Calculated properties

compound & symmetry & system & functional & remark & result & experiment \\
\hline
rhombohedral Sb$_3$GaAlN$_5$ & #160 & - & DFT (r2SCAN) & doubtful: two programs disagree under PBEsol & ΔE$_f$ 0.12 eV/atom & - \\
cubic InPd$_2$Cu & #225 & - & DFT (r2SCAN) & - & ρ$_{calc}$ 10.63 g/cc; mean nearest-neighbor separation 2.707 Å; unit-cell parameter a 6.253 Å; mean bond length between the In site and its 8 nearest neighbours 2.707 Å & - \\
trigonal CAS2 & #147 & - & DFT (PBEsol) & - & volume per atom 12.8 A^3/atom & CaAl2Si2O8 (P-1): volume = 12.85 Å³/atom (diffraction) \\
GeB2Se4 & I422 & - & hybrid DFT (HSE06) & - & computed bandgap energy 1.74 eV & - \\
orthorhombic ordered Sn$_{0.5}$Ge$_{0.5}$ & #24 & - & mBEEF & - & D(E) averaged from about 0.2 eV below to about 0.2 eV above E$_F$ 0.041 states/eV per atom & - \\
orthorhombic Mo$_2$Sn$_3$Sb & #42 & - & PET-OMat-S (machine-learned potential) & - & lowest zone-center optical phonon frequency (negative if imaginary) 98.48 1/cm & - \\
MnCo2Sn3 & Cmmm & +2% biaxial strain in the (100) plane & hybrid DFT (HSE06) & doubtful: it relaxed to a cell whose proportions differ from the given one's by over 8% & net magnetic moment μ 1.22 μB/atom & - \\
monoclinic indium monoselenide & #12 & - & r²SCAN+D3(BJ) & doubtful: it relaxed to a cell whose proportions differ from the given one's by over 8% & lowest zone-center optical phonon frequency (negative if imaginary) 62.03 1/cm & - \\
trigonal ordered GaAs$_{0.75}$Sb$_{0.25}$ & #156 & - & B1WC & - & computed bandgap energy 0.22 eV & GaAs0.75Sb0.25 (alloy, F-43m): band gap = 1.08 eV (film, 300 K, photoemission) \\
rhombohedral Fe$_7$Co & #166 & - & PBEsol+SOC & - & net magnetic moment μ 2.32 μB/atom & - \\
tetragonal LaRuSi$_3$ & #107 & - & DFT (r2SCAN) & - & ρ$_{calc}$ 5.944 g/cc; mean nearest-neighbor separation 2.521 Å; unit-cell parameter a 4.260 Å; cell length c 9.985 Å; mean bond length between the Ru site and its 5 nearest neighbours 2.373 Å & a = 4.263, c = 9.944 Å (BaNiSn3-type tetragonal, powder X-ray diffraction) \\
hexagonal Ba$_3$Si$_5$ & #189 & - & mBEEF & - & ΔE$_f$ -0.39 eV/atom & - \\
tetragonal Y$_4$P$_3$Se & #139 & - & DFT (r2SCAN) & - & electrical resistivity at 300 K 16.2 μΩ cm & - \\
tetragonal Ca$_2$CuIn & #123 & - & hybrid DFT (HSE06) & doubtful & mean magnitude of the group velocity on the Fermi surface 4.814 10⁵ m/s & - \\
rhombohedral Cs$_2$MgC$_2$O$_6$ & #166 & - & AM05 & doubtful & directionally averaged hole effective mass (harmonic mean) 1.905 m_0 & - \\
trigonal GeScSbSe & #156 & - & BEEF-vdW & - & volume per atom 33.2 A^3/atom & - \\
Au4SnSb & C2/m & - & hybrid DFT (HSE06) & - & computed bandgap energy 0.00 eV & - \\
tetragonal Pd$_7$In & #139 & - & DFT (PBEsol) & - & D(E) averaged from about 0.2 eV below to about 0.2 eV above E$_F$ 1.266 states/eV per atom & - \\
hexagonal Co$_3$Si & #194 & - & MS-B86bl & - & D(E) averaged from about 0.2 eV below to about 0.2 eV above E$_F$ 0.805 states/eV per atom & - \\
rhombohedral WTi$_2$MoC$_4$ & #160 & - & DFT (PBEsol) & - & volume per atom 10.0 A^3/atom & - \\
Ba2PbF6 & Immm & +1.6% biaxial strain in the (010) plane, other dimensions held & DD-RSH-CAM & - & computed lowest direct bandgap 9.367 eV & - \\
MgHg2Te3 & Cmc21 & - & CAM-B3LYP & - & lowest zone-center optical phonon frequency (negative if imaginary) 26.41 1/cm & - \\
tetragonal NiPdAu$_2$Sn$_8$ & #139 & - & DFT (r2SCAN) & - & D(E) averaged from about 0.4 eV below to about 0.4 eV above E$_F$ 0.411 states/eV per atom; max. Γ phonon freq. (computed cell) 155.3 1/cm; mixing enthalpy with respect to P4/mmm PdAuSn$_4$ and P4/mmm NiAuSn$_4$ -1.628 meV atom⁻¹ & - \\
orthorhombic Ta$_2$WGe$_2$Si$_4$ & #21 & - & DFT (PBEsol) & - & electrical resistivity at 300 K 29.9 μΩ cm & - \\